With r2SCAN+rVV10, we obtain for the (0001) surface of LuInS2 (R-3m) a γ_surf of 0.21 J m⁻².
With r2SCAN, we obtain for the (0001) facet of Au2Hf3N2 (R-3m) a γ_surf of 1.08 J m⁻².
With r2SCAN, we obtain for the (010) surface of B33 TiNi (Cmcm) (no spin) a γ_surf of 1.87 J m⁻².
Calculations on the (011) facet of NiZr3N (Cmcm) (spin polarization neglected) with r2SCAN yield a WF of 3.55 eV.
With r2SCAN+rVV10, we obtain for Ge2SiSe4Br4 (P2221) a heat of formation of -0.54 eV per atom.
Calculations on Hg2Cu3Nb4 (I4/mmm) with r2SCAN yield a mean atomic volume of 17.1 A^3/atom.
With r2SCAN, we obtain for InSc2Ge2 (P4/mbm) a bulk modulus B_0 of 79 GPa.
With r2SCAN+U, we obtain for MnMg3O4 (I4/mmm) a mean atomic volume of 9.8 A^3/atom.
Calculations on Heusler InCu2Sc with r2SCAN yield a mean atomic volume of 16.1 A^3/atom. Experimentally, InCu2Sc (Fm-3m) has a volume of 16.09 Å³/atom (diffraction).
With r2SCAN, we obtain for In2CdSiN4 (Pmn21) a net spin moment of 0.00 μB per atom.
Calculations on Mo5Ti11N15 (P4mm) with PBEsol yield a net spin moment of 0.00 μB per atom.
Calculations on NiAs-type TiAs (P63/mmc) with r2SCAN yield a mean atomic volume of 17.6 A^3/atom.
With r2SCAN, we obtain for Nb3Lu2N (P4/nmm) a mean atomic volume of 18.1 A^3/atom.
With r2SCAN+D4, we obtain for Sb9Te (R-3m) a heat of formation of 0.03 eV per atom.
With r2SCAN, we obtain for Ag3PbZn4InAs6O24 (C2) a ρ_calc of 5.83 g/cm³, an E_hull (compound itself excluded from the hull) of 9 meV atom⁻¹ and a cohesive energy E_c of 4.01 eV per atom.
Calculations on BiMgCs (P4/nmm) with G₀W₀@r2SCAN (with r2SCAN's spin-orbit coupling added) yield a calculated lowest direct G₀W₀ quasiparticle gap including SOC of 1.01 eV and a calculated energy of the minimum direct gap above E_g in G₀W₀ with SO coupling of 0.11 eV.
With r2SCAN+rVV10, we obtain for interstitial hydrogen (H_i) in In4BiTe3 (R-3m) a change in the cell's net magnetic moment due to a single hydrogen interstitial of 0.00 μ_B.
With r2SCAN, we obtain for Zn2MgO3 (Cmc21) a ρ_calc of 4.76 g/cm³, an E_hull (compound itself excluded from the hull) of 33 meV atom⁻¹ and a cohesive energy E_c of 4.24 eV per atom.
With PBEsol, we obtain for Cu24PtZr6Li5 (P-4m2) a ρ_calc of 7.87 g/cm³, an E_hull (compound itself excluded from the hull) of 26 meV atom⁻¹ and an electronic density of states at the Fermi level N(E_F) of 0.59 per eV per atom.
Calculations on copper monoiodide (Pnma) with HSE06+D3 yield a mean atomic volume of 25.0 A^3/atom. In experiments on CuI (F-43m), the volume is 29.08 Å³/atom (diffraction).
With r2SCAN, we obtain for Zr7Mg16BiO32 (P2/m) a ρ_calc of 3.98 g/cm³, an E_hull (compound itself excluded from the hull) of 104 meV atom⁻¹ and a cohesive energy E_c of 5.92 eV per atom.
Calculations on the (010) surface of HgZn17PdTe18 (Pmn21) with the study of adsorption in HSE06 (starting from r2SCAN's structures) yield an oxygen adsorption energy calculated with the HSE06 hybrid functional of 2.15 eV, a sulfur adsorption energy calculated with the HSE06 hybrid functional of 0.62 eV and an oxygen adsorption energy minus sulfur adsorption energy with the HSE06 hybrid functional of 1.52 eV.
With DD-RSH-CAM, we obtain for Cs6As2Se7 (P-1) a calculated electronic band gap from the dielectric-dependent range-separated hybrid DD-RSH-CAM of 2.63 eV.
With HSE06, we obtain for GaMg2F7 (P42/mnm) a calculated minimum direct band gap of 8.50 eV.
Calculations on YNbN2 (P63/mmc) with r2SCAN yield a heat of formation of -1.65 eV per atom.
With r2SCAN+rVV10, we obtain for Ga2GeTe4 (R-3m) a ρ_calc of 5.55 g/cm³, an E_hull (compound itself excluded from the hull) of 57 meV atom⁻¹, a cohesive energy E_c of 3.11 eV per atom and an electronic density of states at the Fermi level N(E_F) of 0.03 per eV per atom.
With r2SCAN, we obtain for the (211) surface of Ti2TcFe (P4/mmm) a WF of 4.05 eV.
Calculations on Al3LaC3 (P-6m2) with r2SCAN yield a heat of formation of -0.30 eV per atom.
Calculations on a neutral indium vacancy (V_In) in Ti4In2N3 (R-3m) (in the indium-rich limit) with LDA yield an E_f of 1.21 eV.
With PBEsol, we obtain for MgNb2O6 (C2) a bulk modulus B_0 of 94 GPa.
With r2SCAN, we obtain for the (10-10) surface of Zr4SnB2N2 (P63mc) a γ_surf of 2.11 J m⁻².
With r2SCAN, we obtain for KCsSi2 (P23) an ε_∞ (r2SCAN) of 5.47.